PbSi<sub>3</sub> (space group P-4m2), same cell size and shape as SnSi<sub>3</sub> / GGA-PBEsol / density of states N(E) averaged over approximately E<sub>F</sub> ± 0.2 eV: 0.066 states/eV per atom
vacancy-ordered double perovskite Rb2PtCl6 / rev-vdW-DF2 / atomic volume: 27.0 Å^3/atom; vs observed: volume 26.82 Å³/atom (diffraction)